Computed values

Q: What does PET-OMAD-S+D3(BJ) (machine-learned potential) give for tetragonal copper iodide (-1% uniaxial strain along [110]) (remark: without LO-TO splitting)?
A: The highest zone-center phonon frequency is 178 cm⁻¹.
In the lab, unstrained CuI (F-43m) shows a highest zone-centre phonon of 133 cm⁻¹ (single crystal, 80 K, Raman).

Task: estimate the GGA-PBEsol result for MgZnO₂ in #122 (-1% biaxial strain in the (100) plane) (remark: without LO-TO splitting).
Answer: highest zone-center phonon frequency 550 cm⁻¹

Task: estimate the GGA-PBEsol result for WGe2 in I4/mmm (-0.5% biaxial strain in the (100) plane) (remark: without LO-TO splitting).
Answer: highest zone-center phonon frequency 273 cm⁻¹

Task: estimate the PET-OMat-S (machine-learned potential) result for SbAlNP in #156 (remark: without LO-TO splitting).
Answer: highest zone-center phonon frequency 568 cm⁻¹

Task: estimate the SevenNet-l3i5+D3(BJ) (machine-learned potential) result for In₂AlN₃ in #44 (-2.4% uniaxial strain along [001]) (remark: without LO-TO splitting).
Answer: highest zone-center phonon frequency 681 cm⁻¹

Q: What does SevenNet-l3i5 (machine-learned potential) give for Mg₂GeZnO₄ in #99 (on the lattice of Mg2CdZnO4) (remark: without LO-TO splitting)?
A: The highest zone-center phonon frequency is 566 cm⁻¹.

Q: What does rev-vdW-DF2 give for YSc₂N₃ in #139 (+0.8% biaxial strain in the (001) plane) (remark: without LO-TO splitting)?
A: The highest zone-center phonon frequency is 583 cm⁻¹.

Q: What does SCC-DFTB (tight binding) give for hexagonal diamond silicon (-0.5% uniaxial strain along [1-100]) (remark: without LO-TO splitting)?
A: The highest zone-center phonon frequency is 509 cm⁻¹.
Experiment gives unstrained Si (4-layer polytype, P63/mmc) a highest zone-centre phonon of 516 cm⁻¹ (powder, Raman at room temperature).

Q: What does PET-OMat-S (machine-learned potential) give for Al2Cu in P4/mmm (remark: without LO-TO splitting)?
A: The highest zone-center phonon frequency is 346 cm⁻¹.

Task: estimate the DFT-LDA result for WS3 in Pm-3m (+4.5% biaxial strain in the (001) plane) (remark: without LO-TO splitting).
Answer: highest zone-center phonon frequency 399 cm⁻¹

Task: estimate the PET-MAD-S 1.6 (machine-learned potential) result for cubic PbTiO3 in Pm-3m (remark: without LO-TO splitting).
Answer: highest zone-center phonon frequency 479 cm⁻¹
Experiment gives PbTiO3 (tetragonal perovskite, P4mm) a highest zone-centre phonon of 626.8 cm⁻¹ (ceramic, 300 K, unpolarised Raman).

Q: What does PET-OMAD-S (machine-learned potential) give for TiWO₅ in #107 (remark: without LO-TO splitting)?
A: The highest zone-center phonon frequency is 1010 cm⁻¹.